- NaMn2AsSe (P3m1): r²SCAN volume per atom 22.1 Å3/atom
- nickel aluminum silicide Ni₄AlSi (Pmc2₁): r²SCAN volume per atom 10.9 Å3/atom
- manganese rhenium oxide MnReO₄ (C2/m): r2SCAN+U total magnetic moment per atom 0.00 μ_B/atom
- PdAsS (P213): r²SCAN volume per atom 17.9 Å3/atom; vs observed: volume 17.56 Å³/atom (diffraction)
- Nb₃Mn₂Ge₃O (P6₃/mcm): r²SCAN calculated energy gap 0.00 eV
- lithium lutetium gold chloride LiLuAu₂Cl₆ (P1̄): HSE06 calculated lowest direct bandgap 3.48 eV
- Be₃SiB₂ (I4̄2d): r²SCAN calculated energy gap 0.21 eV
- silver cadmium oxide Ag₂CdO₂ (P4₁2₁2): HSE06 formation energy -0.43 eV/atom